Within CHGNet 0.3.0 (machine-learned potential), La2CoAlO6 (lanthanum cobalt aluminum oxide) (space group P4/mmm) is found to have a bulk modulus of 144 GPa.
Within SevenNet-0 (machine-learned potential), MgNb2O6 (magnesium niobium oxide) (space group Cmmm) is found to have a bulk modulus of 161 GPa.
cubic perovskite ZrBaO3 was studied in rigid-ion Morse (force field), where its bulk modulus equals 180 GPa.
Within MACE-MPA-0 (machine-learned potential), Sr2HfNbO6 (strontium hafnium niobium oxide) (space group Pmmm) is found to have a bulk modulus of 162 GPa.
Mg (space group Fm-3m) was studied in DFT-LDA, where its bulk modulus equals 42 GPa. In the lab, Mg (P63/mmc) shows a bulk modulus of 35.6 GPa (experimental value quoted from the AIP Handbook).
Within rev-vdW-DF2, SrCaAsCl (space group Pmmm) is found to have a bulk modulus of 39 GPa.
Within DFT (PBEsol), InGaAlSb3 (space group P3m1) is found to have a bulk modulus of 49 GPa.
Within PET-MAD-S 1.6 (machine-learned potential), AlCuSSe (space group Pmm2) is found to have a bulk modulus of 76 GPa.
ordered Cd0.8Hg0.2Se (space group I-4m2) was studied in Stillinger-Weber (force field), where its bulk modulus equals 53 GPa.
Within PET-OMat-S (machine-learned potential), the Sc-Ag-Cd-Al compound ScAgCdAl (space group F-43m) is found to have a bulk modulus of 73 GPa.
Within MACE-MPA-0 (machine-learned potential), the Ta-Mo-Co compound Ta3Mo3Co7 (space group R3m) is found to have a bulk modulus of 224 GPa.
GaBP2 (space group R3m) was studied in PBEsol+D3(BJ), where its bulk modulus equals 116 GPa.
Within SevenNet-0 (machine-learned potential), ZnSnO3 (space group C2/m) is found to have a bulk modulus of 115 GPa.
the Mn-Pt-Ni compound MnPtNi2 (space group Pmm2) was studied in SevenNet-0 (machine-learned potential), where its bulk modulus equals 170 GPa.
Within PBEsol+D3(BJ), Ba (space group Im-3m) is found to have a bulk modulus of 10 GPa. Experimentally, it has a bulk modulus of 9.4 GPa (experimental value quoted from the phonon study of Mizuki et al. 1985).
Within DFT (PBEsol), In2F (space group P-3m1) is found to have a bulk modulus of 46 GPa.